Zr3Ag3In2 [Pmm2, #25] by PBEsol → density 8.622 g/cc, mean nearest-neighbour distance 2.952 Å, lattice parameter a 5.012 Å, cell length b 6.264 Å, c 5.073 Å, average In-site bond length (12 nearest neighbors) 3.047 Å
Au by PBEsol → lattice parameter a 4.078 Å, density 19.29 g/cc, mean nearest-neighbour distance 2.883 Å; vs experimental value: a = 4.07 Å (face-centered cubic, 293 K, printed as angstrom, possibly old kX scale), density = 19.3 g/cm³ (pure)
cubic WC by PBEsol → density of states within about 0.2 eV of the Fermi energy 0.522 states/eV per atom, G_Hill 178.8 GPa, aggregate Young's modulus Y (VRH) 465.6 GPa, c11 811.1 GPa, c12 182.4 GPa, c44 120.2 GPa; vs experimental value: WC (hexagonal, P-6m2): shear modulus = 282 GPa, Young's modulus = 720 GPa
GeSb [Pm-3m, #221] by PBE → formation enthalpy 0.29 eV atom⁻¹
ScB2N3 [C2/m] by r2SCAN+rVV10 (remark: doubtful: the cells may differ in a second way, such as a distortion that only some of them made, so their differences needn't come from the stated change) → formation enthalpy -1.13 eV atom⁻¹
Ta3WO8 [P2/m, #10] by SevenNet-l3i5 (machine-learned potential) (remark: doubtful: it relaxed to a cell whose proportions differ from the given one's by over 8%) → lowest ω_opt(Γ) (< 0 if imaginary) 68.43 cm^-1
FeCoNi2Si8 [P4mm] by GFN1-xTB (tight binding) → volume per atom 14.3 Å³/atom
Pb6C5Ge [P3m1, #156] by LDA → density of states within about 0.4 eV of the Fermi energy 0.176 states/eV per atom
MgO by r2SCAN → hole eff. mass (directional harmonic avg.) 0.894 m0
BiInO3 [Pnma, #62], +2% (001) biaxial strain by PBE → lattice parameter a 6.218 Å, cell length b 8.383 Å, c 5.576 Å, density 8.498 g/cc, mean nearest-neighbour distance 2.217 Å, shortest center-to-vertex distance in the Bi coordination polyhedron 2.208 Å; vs experimental value: BiInO3 (Pnma): a = 5.955, b = 8.386, c = 5.602 Å (diffraction, on the paper's own axes)
In4GaP2As3 [Imm2, #44], +1% (100) biaxial strain by PBEsol → strain-induced change in total energy 1.938 meV per atom, direction-averaged in-plane stress σ_ip (positive for tension) 1.173 GPa
β-Si3N4, P63 starting geometry by non-SCC DFTB (tight binding) → G_Hill 106.3 GPa, aggregate Young's modulus Y (VRH) 286.6 GPa, c11 457.5 GPa, c12 275.2 GPa, c13 188.5 GPa, c33 622.9 GPa; vs experimental value: shear modulus = 126 GPa (β, ceramic, isotropic polycrystal), Young's modulus = 290 GPa (hot-pressed engineering ceramic), C11 = 433 GPa (β, single crystal), C12 = 195 GPa (β, single crystal), C13 = 127 GPa (single crystal, Brillouin scattering), C33 = 600 GPa (β, single crystal, single-crystal grains in sintered ceramic)
MgCd3Zn4O8 [Pm, #6], uniaxial [001] strain of +0.75% by PBEsol → strain-induced change in total energy 0.248 meV per atom, tension-positive uniaxial stress 0.871 GPa
PbGePAs [R3m, #160], external pressure of 8 GPa by PBE+D3(BJ) → (V − V_0)/V_0 -16.59 %
HfCrN2 [P4/mmm, #123] by SevenNet-l3i5 (machine-learned potential) (remark: without LO-TO splitting) → highest-frequency Γ mode without LO–TO splitting 474 cm^-1
MgCd3ZnTe5 [Cm, #8] by HSE06@PBE → calculated direct band gap 1.853 eV
Mn [Im-3m, #229], external pressure of 6 GPa by SCAN (remark: doubtful) → net magnetic moment μ 0.87 μB/atom
VMoSe4, ultrathin sheet by PBE → density of states within about 0.2 eV of the Fermi energy 0.430 states/eV per atom, spin polarization near the Fermi level -26.85 %, max. atomic spin moment m_s 0.673 μB
Ti6CN5 [C2/m, #12], -1% (100) biaxial strain by r2SCAN → calculated band gap 0.00 eV
Si2CGe [Cm, #8] by PBEsol → shortest center-to-vertex distance in the Ge coordination polyhedron 2.267 Å, maximum first-shell bond length around germanium 2.426 Å
MgZnO2 [Pm], +1.5% shear strain between [001] and [010] by GLLB-SC → calculated band gap 3.82 eV; vs experimental value: MgZnO2 (alloy, P63mc): band gap = 4.5 eV (film)
SrPbHf2O6 [Fm-3m, #225] by PBEsol → compression modulus 179 GPa
CoCuAl2 [P4/mmm, #123] by LDA → density of states within about 0.2 eV of the Fermi energy 0.489 states/eV per atom, average electron speed at the Fermi level 4.390 10⁵ m/s
BaMn2Bi2 [I4/mmm] by revTPSS → net magnetic moment μ 0.00 μB/atom